C6H17BClN (P21): theory against experiment

### Volume
| source | value | notes |
|---|---|---|
| r2SCAN+rVV10 | 7.78 Å³/atom | calculated |
| measured | 8.33 Å³/atom | 150 K, diffraction |